Meep, on r²SCAN with the gap of HSE06 gives triclinic Cs2Li2TiO4 in P-1, #2 a zone efficiency of a planar lens at 532 nm of 17.3 %.
DFT (r2SCAN) predicts that a (110) slab of orthorhombic Mn2ScO5 in Cmcm, #63 has a VBM depth below vacuum of 4.71 eV.
DFT (r2SCAN) gives DyAl2 in Fd-3m a ρ(300 K) of 38.6 uOhm cm.
harmonic phonons (r²SCAN+U, with PBEsol+U's Born charges) predicts that YCu3O2(SeO3)2Cl in Pmmn has a lowest q = 0 optical phonon wavenumber at the r2SCAN+U level (negative for an unstable mode) of -3 1/cm, a r2SCAN+U wavenumber of the highest optical mode at Γ excluding the non-analytical term of 830 1/cm, a lowest phonon frequency at cell-doubling wave vectors (r2SCAN+U, negative if imaginary) of -8 1/cm and a highest r2SCAN+U phonon frequency of 834 1/cm.
DFT (r2SCAN) gives tetragonal SnGe3 in P-4m2, #115 a ρ_calc of 5.42 g cm⁻³, an E_hull (compound itself excluded from the hull) of 48 meV atom⁻¹, a crystal binding energy relative to isolated atoms of 3.68 eV/atom and a total DOS at the Fermi energy of 0.02 per eV per atom.
DFT (r2SCAN) predicts that monoclinic V2Cu in P2_1/m, #11 has an atomic volume of 12.8 Å^3/atom.
DFT (r2SCAN) predicts that Ta2Nb5W5 in C2/m has an atomic volume of 17.0 Å^3/atom.
DFT (r2SCAN) predicts that tetragonal MgCdZn2Te4 in I-42m, #121 has a lattice contribution to the thermal conductivity at 300 K, maximized over direction (Boltzmann equation, r2SCAN functional) of 6.64 W/(m·K) and a lattice thermal conductivity enhancement on isotopic purification at 300 K (r2SCAN) of 2.4 %.
hybrid DFT (HSE06) gives hexagonal ScAlCO in P6_3mc, #186 a HSE06 BTE lattice thermal conductivity κL in the best-conducting direction at 300 K of 28.51 W/(m·K).
r²SCAN+U gives monoclinic FeAsO4 in P2_1/c, #14 an atomic volume of 12.5 Å^3/atom. Experimentally, it has a volume of 12.36 Å³/atom (diffraction).
DFT (r2SCAN) predicts that the (112) surface of Zr2Sb in I4/mmm has a surface energy σ of 1.28 J m⁻².
phonons alone in r²SCAN, at 300 K predicts that RuB4 in Pmmn has a r2SCAN electron mean free path at 300 K, including any spin-orbit correction of 22.4 nm and a phonon-limited electrical resistivity at 300 K (r2SCAN, including any spin-orbit correction) of 24.26 uOhm cm.
G₀W₀@r²SCAN, with spin-orbit coupling where it matters, at 300 K predicts that Zr3SiO8 in I-42m has a DOS mass of holes mdh from G0W0 quasiparticle bands of 4.48 m0.
DFT (r2SCAN) gives tetragonal Ca5Au2N4 in P4/ncc, #130 a bulk modulus K of 72 GPa.
DFT (r2SCAN) gives orthorhombic SrPtGe in Pnma, #62 a bulk modulus K of 83 GPa.
DFT (r2SCAN) gives a (100) slab of pyrochlore Bi2Ir2O7 a workfunction of 4.74 eV.
HSE06 with independent particles predicts that perovskite PrGaO3 has a constringence from HSE06 hybrid-functional bands of 46.7 and an ε∞ (HSE06-IPA) of 4.03.
DFT (r2SCAN) gives hexagonal Zr5Pt3 in P6_3/mcm, #193 a net magnetic moment μ of 0.00 μB per atom.
r²SCAN+rVV10 gives the (210) surface of NiRhGe in Pnma (no spin) a workfunction of 4.98 eV.
DFT (r2SCAN) predicts that orthorhombic CuGeON in Pmc2_1, #26 has a bulk modulus K of 79 GPa.
DFT (r2SCAN) gives orthorhombic SrCaZn2 in Pmc2_1, #26 a ρ_calc of 3.70 g cm⁻³, an E_hull (compound itself excluded from the hull) of 20 meV atom⁻¹, a crystal binding energy relative to isolated atoms of 1.92 eV/atom and a total DOS at the Fermi energy of 0.71 per eV per atom.
Boltzmann equation in r²SCAN predicts that trigonal Tm2O2(CN2) in P-3m1, #164 has a fraction of the phonon thermal conductivity carried by interband tunneling at 300 K (r2SCAN BTE) of 2.54 %, a ratio of maximum to minimum directional lattice thermal conductivity at 300 K from the Boltzmann transport equation with the r2SCAN functional of 1.69, a lowest directional κL at 300 K (r2SCAN, phonon BTE) of 6.14 W/(m·K), a r2SCAN BTE mode-averaged phonon linewidth normalized by frequency at 300 K of 1.83 % and a r2SCAN direction-averaged lattice thermal conductivity κL at 300 K of 8.95 W/(m·K).
DFT (r2SCAN) predicts that a (130) slab of orthorhombic TaWB in Cmcm, #63 has a workfunction of 4.14 eV.
GLLB-SC gives rhombohedral K4BeAs2 in R-3m, #166 a computed offset of the lowest direct bandgap above the fundamental bandgap with the GLLB-SC functional of 0.02 eV.
r²SCANh predicts that Cu2GaO2(BO3) ludwigite has a computed E_gap of 2.99 eV.
DFT (r2SCAN) gives orthorhombic Mg3V2O8 in Cmce, #64 a ρ_calc of 3.52 g cm⁻³, an E_hull (compound itself excluded from the hull) of -28 meV atom⁻¹ and a crystal binding energy relative to isolated atoms of 5.70 eV/atom. Measurements on it find a density of 3.473 g/cm³ (orthorhombic, calculated from unit cell, X-ray).
r²SCAN+rVV10 predicts that a (10-2) slab of triclinic SnV4O12 in P-1, #2 has a VBM depth below vacuum of 7.85 eV.
DFT (r2SCAN) predicts that YAsTe in Pnma has a net magnetic moment μ of 0.00 μB per atom.
DFT (r2SCAN) predicts that orthorhombic CsGdBeTe3 in Cmcm, #63 has a modulus of elasticity in shear of 10 GPa and a Young modulus of 25 GPa.
DFT (r2SCAN) predicts that a (001) slab of triclinic Li4Ta3TeO12 in P1, #1 has a surface energy σ of 0.61 J m⁻².
Eliashberg theory (on r²SCAN's linear response, with PBEsol's spin-orbit correction) predicts that orthorhombic TaRu2 in Pnma, #62 has an electronic heat capacity coefficient calculated with r2SCAN, after any correction for spin-orbit interaction of 6.46 mJ/(mol K²), a r2SCAN superconducting critical temperature from the anisotropic Eliashberg equations with any spin–orbit coupling (SOC) correction applied of 0.7 K, a dimensionless e-ph coupling constant of 0.44, an isotropic Eliashberg Tc of 0.6 K, a defect-free London length λL calculated with r2SCAN, including the spin-orbit correction if any of 68 nm and a coherence length ξ of the defect-free superconductor from r2SCAN, with any correction for spin-orbit interaction of 516 nm.
r²SCAN+rVV10 gives Na2SbAs4P in I-4 a net magnetic moment μ of 0.00 μB per atom.